First-principles data

LaCu2Si (Cmcm) by vdW-DF3-opt2 => volume 18.1 Å³/atom
Ni2PtCu4Al3 (P3m1), at 8 GPa by PBEsol => volume 13.0 Å³/atom
SrNi2Sb2 (I4/mmm) by HSE12 => volume 20.8 Å³/atom
CoSn2 (I4/mcm) by PBEsol => volume 17.7 Å³/atom; vs experiment: volume = 18.42 Å³/atom (diffraction)
C2Cl4N3P (Cmcm, orthorhombic), -3% strain applied along the [001] axis by r²SCAN+rVV10 => volume 18.4 Å³/atom
Se6TiW2 (P-6m2, hexagonal) by r²SCAN+rVV10 => volume 21.8 Å³/atom
sodium trichloride (NaCl3) (R-3m, rhombohedral), +1% strain applied along the [1-100] axis by PET-OMat-S (machine-learned potential) => volume 30.7 Å³/atom
RuTi3 (Fm-3m, cubic), under 10 GPa pressure by r²SCAN => volume 14.9 Å³/atom